| formula | space group | case | theory | remark | theoretical VBM–CBM gap [eV] | experiment |
|---|---|---|---|---|---|---|
| Y2Al5BN8 | No. 156 | - | GGA-PBE | - | 1.56 | - |
| AgAuSc2O4 | P-6m2 | on the lattice of AgAuIn2O4 | LAK | - | 1.88 | - |
| HfZr3Nb2N6 (hafnium zirconium niobium nitride) | No. 156 | - | LDA | - | 0.00 | - |
| InAl3As4 | Cm | +2% uniaxial strain along [001], other dimensions held | HSE | - | 1.88 | - |
| ordered Ga0.5Al0.5N | No. 26 | - | GW (G0W0 from PBE) | - | 4.13 | - |
| ordered FeS0.25Te0.75 | No. 107 | under 12 GPa pressure | r2SCAN+rVV10 | - | 0.00 | - |
| ZrSi2C3 | No. 186 | - | HSE | - | 1.30 | - |
| Li2TaPO6 | R-3 | - | HSE06@PBE | - | 5.41 | - |
| thallium gallium sulfide (TlGaS2) | - | 2D sheet, isotropic in-plane strain of +1% | HSE06@PBE | - | 2.03 | - |
| Ge4STeSe2 | No. 6 | (001) biaxial strain, ε = -1.5% | GGA-PBE | - | 0.54 | - |
| Rb2GeS3 | No. 12 | (100) biaxial strain, ε = +0.5% | PBE0@PBE | - | 4.05 | - |
| HfGe3Si2N8 | No. 6 | - | GGA-PBE | - | 2.27 | - |
| intermetallic SrPtZn | No. 46 | (001) biaxial strain, ε = -0.8% | LDA | - | 0.00 | - |
| B2 caesium auride | - | under 6 GPa pressure | B3LYP | - | 1.44 | CsAu (Pm-3m) at ambient pressure: band gap = 2.5 eV |
| indium orthoniobate (InNbO4) | No. 65 | +3.6% biaxial strain parallel to (010), zero out-of-plane strain | HSE06@PBE | - | 3.75 | - |
| Cs5RbCl6 (cesium rubidium chloride) | No. 164 | - | HSE06@PBE | - | 6.30 | - |
| TiSi2C3 | No. 156 | (0001) biaxial strain, ε = -3% | PBE0 | - | 2.41 | - |
| indium(II) sulfide (InS) | No. 194 | cell parameters taken from InSe | LDA (VWN) | - | 0.21 | unstrained InS (β, orthorhombic, Pnnm): band gap = 2.07 eV (indirect) |
| intermetallic ScVW | No. 74 | - | GGA-PBE | - | 0.00 | - |
| ordered Sn0.5Ge0.5O2 | No. 164 | - | HSEsol | - | 3.01 | - |
| Cs2Zn3N2Se | No. 191 | - | HSE06@PBE | - | 1.02 | - |
| intermetallic Zr2FeCu3 | No. 166 | - | optB86b-vdW | doubtful | 0.00 | - |
| KAlF4 | I-4m2 | +1.5% shear strain between [100] and [001] | PW91 | - | 6.49 | - |
| Mg2Zn2S2SeTe | P1 | -3% biaxial strain in the (001) plane | HSE06@PBE | - | 2.61 | - |